Calculated properties

Al₃BP₃As [Pmm2], +0.75% biaxial strain in the (001) plane; r²SCAN; cell length a: 3.738 Å; b-axis lattice constant: 7.578 Å; unit cell dimension c: 5.310 Å; crystal density: 2.866 g/cc; avg. NN distance rNN: 2.217 Å; shortest center-to-vertex distance in the As coordination polyhedron: 2.400 Å
PtSrAs₂O₈ [C2/m], on the lattice of BaPtAs2O8; r²SCAN (remark: doubtful: two programs disagree under PBEsol); avg. NN distance rNN: 1.804 Å
ordered CdS₀.₅Se₀.₂₅Te₀.₂₅ [R3m], -0.75% uniaxial strain along [1-100]; Stillinger-Weber (force field); mean atomic volume: 28 Å3/atom
AlLu₃ [Pm3̄m]; PET-OMAD-S (machine-learned potential) (remark: without LO-TO splitting); highest Γ-point phonon frequency: 198 cm^-1
TiW₄Ta₃ [Pmm2]; r²SCAN; crystal density: 16.23 g/cc; avg. NN distance rNN: 2.623 Å; cell length a: 5.129 Å; b-axis lattice constant: 5.181 Å; unit cell dimension c: 5.106 Å; ⟨d⟩ from the Ti site to its 14 NNs: 2.989 Å
ScAgSe2 [R3m]; optB88-vdW (remark: doubtful: it includes the strain energy of another functional's geometry); formation enthalpy: -1.2 eV atom⁻¹
hexagonal yttrium sesquioxide [P3̄m1], +0.75% uniaxial strain along [1-100]; GGA-PBEsol; softest optical mode frequency at q = 0 (negative if unstable): 139.9 cm^-1; orientation-averaged phonon thermal conductivity at room temperature: 5.779 W/(m·K); lattice thermal conductivity κ⊥ (normal to c) at room temperature: 5.776 W/(m·K); κph ∥ c at room temperature: 5.784 W/(m·K); mean phonon thermal conductivity κph at room temperature, excluding phonon-isotope scattering: 5.781 W/(m·K) [experiment: unstrained Y2O3 (Ia-3): thermal conductivity = 12.8 W/(m K) (295 K); unstrained Y2O3 (bixbyite, Ia-3): thermal conductivity = 13.6 W/(m K) (298 K)]
KRbLi2ZrTe4 [P2]; WC; me*: 0.97 m0
MgCu₂Cl₄ [P4̄2m]; r²SCAN+D3(BJ); softest optical mode frequency at q = 0 (negative if unstable): 41.09 cm^-1; one-third of the trace of the high-frequency dielectric tensor: 3.379; direction-averaged n(0): 1.838; signed birefringence (nε − nω): -0.039
La₂BCl [R3̄m]; LAK; formation enthalpy: -1.1 eV atom⁻¹
In7N3Sb4 [R3]; PET-OMAD-S (machine-learned potential); softest optical mode frequency at q = 0 (negative if unstable): 38.48 cm^-1
strontium zirconium trioxide (SrZrO₃) [Pnma], +6.75% shear strain between [010] and [100]; HISS; calculated minimum direct band gap: 5.973 eV